Calculated properties

We ran HSE06@PBE on AlGaIn₂OS₅ (Cm, monoclinic) and found that its calculated E_gap is 1.5 eV. We ran rev-vdW-DF2 on Si₄TaW (C2/m, monoclinic) (+2.4% biaxial strain in the (010) plane) and found that its calculated E_gap is 0.0 eV. When Mg₂SSe (P3m1, trigonal) is calculated with HSE06@PBE, the calculated E_gap is 3.8 eV. We ran DFT (r2SCAN) on Ag₃GeLa₃Si₂ (P-6, hexagonal) (+0.5% biaxial strain in the (0001) plane) and found that its calculated E_gap is 0.0 eV. In the lab, CdS (F-43m) shows a band gap of 2.4 eV (sphalerite). When cubic CdS (F-43m, cubic) is calculated with DFT (PBEsol), the calculated E_gap is 1.0 eV. When MoO₆W (P4cc, tetragonal) (-2.4% biaxial strain in the (001) plane, other dimensions held) is calculated with HSE06@PBE, the calculated E_gap is 2.6 eV. As measured, GaN (P63mc) has a band gap of 3.34 eV. When wurtzite GaN (P6₃mc, hexagonal) is calculated with DFT (PBEsol), the calculated E_gap is 1.7 eV. When CO₄Si (Cmmm, orthorhombic) is calculated with PBE0, the calculated E_gap is 4.1 eV.